Calculated properties

intermetallic AgCu₂Sn (Amm2) was studied in SevenNet-0 (machine-learned potential), where its E_form equals 0.04 eV per atom. Within GGA-PBEsol, tetragonal NaNbO3 (P4/mbm) is found to have a volume per atom of 11.9 Å³ per atom. As measured, NaNbO3 (Pbcm) has a volume of 11.88 Å³/atom (diffraction). ZrPb₂GeO₆ (Amm2) was studied in SevenNet-l3i5 (machine-learned potential), where its bulk modulus B equals 78 GPa. the iron aluminum boride Fe₃AlB (Pm3̄m) was studied in GGA-PBE, where its magnetization M equals 0.84 μ_B/atom. Within GGA-PBEsol, the magnesium tin oxide MgSn₂O₅ (Cmcm) (+2% [010] uniaxial strain) is found to have a distance from O to its farthest first-shell neighbor of 2.246 Å and a ⟨ε_⊥⟩ of -0.565 %. MnHgSSe (R3m) was studied in PBE+rVV10L, where its magnetization M equals 0.00 μ_B/atom. intermetallic WRu₂Al (Fm3̄m) (keeping the WFe₂Al lattice) was studied in WC, where its near-Fermi-level density of states (DOS, window half-width ≈ 0.2 eV) equals 0.792 states/eV per atom and its mean Fermi velocity ⟨v_F⟩ equals 3.066 10⁵ m/s. Ag₆SiCrO₈ (R3) (keeping the Ag₆SiMoO₈ lattice) was studied in PBEsol+U (remark: doubtful: it relaxed to a cell whose proportions differ from the given one's by over 8%), where its conduction-band effective mass equals 0.81 m_0. Within GGA-PBE, Ge2Sb2Te5 (Cm) (-1% biaxial strain in the (001) plane) is found to have an average in-plane normal stress (+ tensile, − compressive) of -0.874 GPa. cubic Ba2BiTaO6 (Fm-3m) (+0.75% uniaxial strain along [001]) was studied in PET-MAD-S 1.6+D3(BJ) (machine-learned potential), where its total energy per atom referenced to zero strain equals 0.694 meV/atom and its uniaxial tensile stress (negative in compression) equals 1.861 GPa. Within r²SCAN, Cr₃Na₃GeO₈ (P2/m) is found to have a maximum spin magnetic moment on a single atom of 2.700 μB. Within revPBE+D3(BJ), the gallium aluminum arsenide GaAlAs₂ (Cm) (+1.5% uniaxial deformation along [100], cell otherwise fixed) is found to have a computed lowest direct bandgap of 1.204 eV.